Ba2LaTaO6 [R-3]
functional: SevenNet-0 (machine-learned potential)
formation energy: -3.14 eV atom⁻¹

AlGaZnO4 [R3m]
functional: optB88-vdW
remark: doubtful: it includes the strain energy of another functional's geometry
formation energy: -2.30 eV atom⁻¹

trigonal Ga₄Te₂SeS [P3m1]
functional: PBE+D3(BJ)
formation energy: -0.44 eV atom⁻¹

rhombohedral GaAlPSb [R3m]
functional: DFT (PBEsol)
formation energy: -0.25 eV atom⁻¹

GaSb2BN4 [Pmm2]
functional: DFT-LDA
remark: doubtful: it includes the strain energy of another functional's geometry
formation energy: 0.33 eV atom⁻¹

Cs2AuAsCl6 [Fm-3m]
functional: PET-MAD-S 1.6 (machine-learned potential)
formation energy: -1.32 eV atom⁻¹

monoclinic Ag₂PdSn [Pm]
functional: r2SCAN meta-GGA
remark: doubtful: it includes the strain energy of another functional's geometry
formation energy: -0.14 eV atom⁻¹

cubic Na₂YAuI₆ [Fm3̄m]
functional: revPBE
formation energy: -1.10 eV atom⁻¹

orthorhombic BaHfSn₂O₇ [Imma]
functional: r2SCAN meta-GGA
formation energy: -2.51 eV atom⁻¹

Zn3SeTe2 [P-3m1]
functional: AM05
formation energy: -0.20 eV atom⁻¹

AlBNP [R3m]
functional: SevenNet-l3i5+D3(BJ) (machine-learned potential)
formation energy: -0.79 eV atom⁻¹

rhombohedral SnSi₃O₈ [R3m]
functional: PBE+D3
remark: doubtful: it includes the strain energy of another functional's geometry
formation energy: -2.23 eV atom⁻¹

In3As2Sb [P3m1]
functional: WC
formation energy: -0.14 eV atom⁻¹

K2BrI [P4/mmm]
functional: PET-MAD-S 1.6+D3(BJ) (machine-learned potential)
formation energy: -2.00 eV atom⁻¹

MnCrTi2O6 [R3]
functional: DFT (PBEsol)
formation energy: -2.48 eV atom⁻¹

monoclinic NbPtSe₂Te₂ [P2/m]
functional: r2SCAN+rVV10
remark: doubtful: it includes the strain energy of another functional's geometry
formation energy: -0.44 eV atom⁻¹

orthorhombic HfZr₂SiO₈ [Amm2]
functional: r2SCAN meta-GGA
formation energy: -3.37 eV atom⁻¹

Ir4AlGa3 [Im-3m]
functional: LAK
formation energy: -0.60 eV atom⁻¹

Pb4As2S5Te2 [R-3m]
functional: rev-vdW-DF2
formation energy: -0.43 eV atom⁻¹

hexagonal PbZnS₂ [P6̄m2]
functional: DFT (PBEsol)
remark: doubtful: it includes the strain energy of another functional's geometry
formation energy: -0.43 eV atom⁻¹

monoclinic Sr₅V₂CrO₁₀ [Cm]
functional: PBE+U
formation energy: -2.85 eV atom⁻¹

hexagonal RuCoSn₂ [P6/mmm]
functional: MACE-MPA-0 (machine-learned potential)
formation energy: -0.01 eV atom⁻¹

cubic BaSrSn₆ [Fm3̄m]
functional: PET-MAD-S 1.6 (machine-learned potential)
formation energy: -0.36 eV atom⁻¹

orthorhombic MgMn₅Ir₂ [Amm2]
functional: MACE-MPA-0 (machine-learned potential)
formation energy: -0.05 eV atom⁻¹

tetragonal NbW₂Mo [P4mm]
functional: r2SCAN meta-GGA
remark: doubtful: it includes the strain energy of another functional's geometry
formation energy: -0.07 eV atom⁻¹

monoclinic HfSn₃O₈ [P2/m]
functional: SCAN
remark: doubtful: it includes the strain energy of another functional's geometry
formation energy: -2.38 eV atom⁻¹

orthorhombic In₃PAsBi [Imm2]
functional: MACE-MPA-0 (machine-learned potential)
formation energy: -0.12 eV atom⁻¹

AlInN2 [P4/mmm]
functional: PET-MAD-S 1.6 (machine-learned potential)
formation energy: -0.44 eV atom⁻¹

orthorhombic AlB₅As₆ [Amm2]
functional: DFT-LDA
formation energy: 0.50 eV atom⁻¹

orthorhombic CuGaSSe [Ama2]
functional: PET-OMAD-S (machine-learned potential)
formation energy: -0.49 eV atom⁻¹

tetragonal ZrTiO₄ [P4̄m2]
functional: DFT-LDA
formation energy: -3.53 eV atom⁻¹
experimental value: ZrTiO4 (alloy, Pbcn): formation enthalpy = -2024 kJ/mol (298.15 K, oxide-melt solution calorimetry)

hexagonal SiO₂ [P6₂22]
functional: DFT-LDA
formation energy: -3.02 eV atom⁻¹
experimental value: SiO2 (alpha quartz, P3121): formation enthalpy = -910.94 kJ/mol